Simulation summary

## NiPtPd8Bi2 (space group C2/m, #12), 3 GPa
PET-MAD-S 1.6 (machine-learned potential) results
atomic volume: 15.8 Å3/atom

## LiAg2Cu2 (space group Cmcm, #63)
PET-MAD-S 1.6 (machine-learned potential) results
shear modulus (VRH average): 36.35 GPa
VRH-averaged elastic modulus E: 94.99 GPa
maximum phonon frequency at Γ (simulation cell): 344.5 cm-1
Poisson's ratio (Voigt–Reuss–Hill average): 0.306
longitudinal sound speed in the polycrystalline material: 4.002 km/s
isotropic aggregate VS: 2.114 km/s

## ScHfAuZn (space group P4mm, #99)
LDA (VWN) results
remark: doubtful
near-Fermi-level density of states (DOS, window half-width ≈ 0.2 eV): 0.877 states/eV per atom
Fermi velocity averaged over the Fermi surface: 2.641 10⁵ m/s

## CsRbLi4As2 (space group Pmm2, #25)
HSE06 results
cell parameter a: 4.472 angstrom
lattice parameter b: 7.034 angstrom
c: 6.623 angstrom
mass density: 3.156 g/cm3
mean nearest-neighbour distance: 2.821 angstrom
mean nearest-neighbour (NN) distance of arsenic for a coordination number of 6: 2.610 angstrom

## CsCl2 (space group C2/m), on the lattice of CsBr2
HLE16 results
ε∞ (isotropic average): 2.408
long-wavelength index of refraction (isotropic average): 1.552

## otavite (CdCO3) (space group R-3c), at 6 GPa
PBEsol results
remark: without LO-TO splitting
maximum zone-center phonon frequency (no LO-TO splitting): 1425 cm-1
experiment: CdCO3 (R-3c) at ambient pressure: highest zone-centre phonon = 1393 cm⁻¹ (powder, Raman at ambient conditions)

## LiIn2SbTe2 (space group I-4m2, #119), ε_biax = +0.75% in the (110) plane
r2SCAN results
remark: without LO-TO splitting
maximum zone-center phonon frequency (no LO-TO splitting): 307 cm-1

## WZ indium phosphide, uniaxial strain ∥ [1-100]: +1.5%
PET-MAD-S 1.6 (machine-learned potential) results
atomic volume: 25.9 Å3/atom
experiment: unstrained InP (F-43m): volume = 25.03 Å³/atom (diffraction)

## Mg3Sn3S2Se4 (space group P-3m1, #164)
r2SCAN results
atomic volume: 22.9 Å3/atom

## PdNi2Ge4 (space group R-3m, #166), ε_biax = +4.5% in the (0001) plane
HSE06 results
near-Fermi-level density of states (DOS, window half-width ≈ 0.2 eV): 0.274 states/eV per atom
ΔE vs. the undeformed cell: 47.35 meV atom⁻¹
half-trace of the in-plane stress tensor (compression negative): 10.12 GPa

## Al8P5Sb3 (space group Pm, #6), cell parameters taken from Ga8P5Sb3
r²SCAN+SOC results
computed Eg (direct): 0.719 eV

## tetrataenite (NiFe), ε_biax = +0.5% in the (110) plane
HSE03 results
atomic volume: 12.0 Å3/atom
experiment: unstrained NiFe (P4/mmm): volume = 11.49 Å³/atom (diffraction)

## Ba3HfTiSnO9 (space group P3m1)
LDA+U results
atomic volume: 13.3 Å3/atom

## Ta2Ti3Mn (space group R-3m, #166)
HSE06 results
near-Fermi-level density of states (DOS, window half-width ≈ 0.2 eV): 0.647 states/eV per atom
shear modulus (VRH average): 82.87 GPa
VRH-averaged elastic modulus E: 214.0 GPa
elastic tensor component C11: 282.3 GPa
elastic tensor component C12: 92.46 GPa
elastic tensor component C13: 124.8 GPa

## chalcopyrite zinc germanium nitride
PBEsol results
atomic volume: 11.3 Å3/atom
experiment: ZnGeN2 (Pna21): volume = 11.40 Å³/atom (diffraction)

## Zn5Si (space group P-62m, #189)
PET-OMat-S (machine-learned potential) results
atomic volume: 15.6 Å3/atom

## Nb4Se3S (space group P-6m2, #187), 5 GPa
HSE12s+SOC results
atomic volume: 16.5 Å3/atom

## CuHg2InS4 (space group Cm, #8)
MACE-MPA-0 (machine-learned potential) results
enthalpy of formation: -0.29 eV atom⁻¹

## CsRbLiInH6 (space group P3m1, #156), ε_biax = +1.6% in the (0001) plane
PBEsol results
computed E_gap: 1.42 eV

## ScTe (space group P63/mmc), at 1.5 GPa
HSE06 results
computed E_gap: 0.00 eV

## LuScSe2 (space group R3m, #160)
HSE06 results
lowest Γ-point phonon frequency excluding acoustic modes (imaginary reported as negative): 124.6 cm-1

## Ge2Sn4Se5Te (space group P3m1, #156), ε_biax = -1% in the (11-20) plane
PBEsol results
ΔE vs. the undeformed cell: 1.501 meV atom⁻¹
half-trace of the in-plane stress tensor (compression negative): -0.983 GPa

## Ni5Ge (space group Cmmm)
LDA results
total magnetic moment per atom: 0.00 μB per atom

## Cs5AgI4 (space group I4/mmm, #139)
PET-MAD-S 1.6 (machine-learned potential) results
elastic tensor component C44: 2.22 GPa
Poisson's ratio (Voigt–Reuss–Hill average): 0.260
longitudinal sound speed in the polycrystalline material: 1.930 km/s
isotropic aggregate VS: 1.098 km/s
Debye temperature from elastic constants: 93.99 K